First-principles data

With PBE, we obtain for orthorhombic AgCuNiSn in Pmm2, #25 a N(E) within ~0.2 eV of E_F of 0.408 states/eV per atom.
Calculations on cubic BaSnO3 in Pm-3m (+1.2% biaxial strain in the (110) plane) with rigid-ion Morse (force field) yield a wavenumber of the lowest-lying optical phonon at the Brillouin zone centre (negative if imaginary) of 132.2 cm⁻¹.
With PET-OMAD-S (machine-learned potential), we obtain for gamma-germanium nitride in Fd-3m, #227 a cell volume per atom of 9.9 Å^3/atom.
Calculations on Ta2MoGa in Fm-3m (on the lattice of Ta2MoHg) with LDA yield a Fermi-level density of states of 1.498 states/eV per atom.
With PBE+D3(BJ), we obtain for CsCl-type cesium fluoride in Pm-3m, #221 a one-third of the trace of the high-frequency dielectric tensor of 2.602, an orientationally averaged refractive index in the long-wavelength limit of 1.613 and a birefringence (n_e − n_o) of 0.000. Experimentally, CsF (Fm-3m) has an electronic permittivity of 2.16. Experimentally, CsF (phase not stated) has a refractive index of 1.478 (at 589 nm, coordination number 6).
With RPBE, we obtain for KTaO3 in R-3 a harmonic average of the effective mass of holes over crystal directions of 2.646 m_e.
Calculations on tetragonal SrVBi2 in I4/mmm, #139 (-1.5% biaxial strain in the (001) plane, other dimensions held) with revPBE yield a net magnetic moment μ of 0.74 μB per atom.
Calculations on trigonal InGa3Se2S2 in P3m1, #156 with PET-OMAD-S+D3(BJ) (machine-learned potential) yield a shear modulus (VRH average) of 20.88 GPa, an isotropic Young's modulus in the Voigt–Reuss–Hill (VRH) scheme of 53.22 GPa, an elastic stiffness c11 of 92.11 GPa, an elastic stiffness c12 of 31.76 GPa, an elastic stiffness c13 of 14.95 GPa and an elastic stiffness c33 of 59.73 GPa.
With PBE, we obtain for InGa3Al2N6 in P3m1 (-2.4% biaxial strain in the (0001) plane) a (0001) out-of-plane strain of 1.202 %.
Calculations on orthorhombic Fe2Co3Ni3 in Pmmm, #47 (+1.5% biaxial strain in the (001) plane) with MEAM (force field) yield a cell volume per atom of 11.4 Å^3/atom.
With HSE06@PBE, we obtain for trigonal MgZn3O4 in P3m1, #156 a calculated band-gap energy of 2.86 eV. When MgZn3O4 (alloy, P63mc) is measured, the band gap is 3.83 eV (film, optical absorption).
Calculations on monoclinic SiSn in C2/c, #15 (-0.5% biaxial strain in the (001) plane) with MACE-MPA-0 (machine-learned potential) yield a strain energy per atom of 0.322 meV/atom and a mean biaxial stress (tension positive) of -0.381 GPa.
With PBEsol, we obtain for cubic Ge3As4 in I-43d, #220 (remark: doubtful) an E_f of 0.18 eV per atom.
Calculations on rock-salt SrO in Fm-3m with HSE03 yield a calculated lowest direct bandgap of 4.595 eV. Measurements on SrO (Fm-3m) find a smallest direct gap of 5.79 eV (NaCl type, single crystal, 2 K, direct gap at X point).
With PBE, we obtain for cubic Y3TlZnP4 in P-43m, #215 (-1.6% biaxial strain in the (001) plane) a wavenumber of the lowest-lying optical phonon at the Brillouin zone centre (negative if imaginary) of 52.18 cm⁻¹ and a one-third of the trace of the high-frequency dielectric tensor of 8.599.
With PBEsol, we obtain for orthorhombic WMoO6 in Pmm2, #25 (-4.5% biaxial strain in the (001) plane, other dimensions held) an average distance from each atom to its closest neighbor of 1.779 Å, a shortest W–neighbor distance in the first coordination shell of 1.745 Å and a longest W bond length in the first coordination shell of 1.844 Å.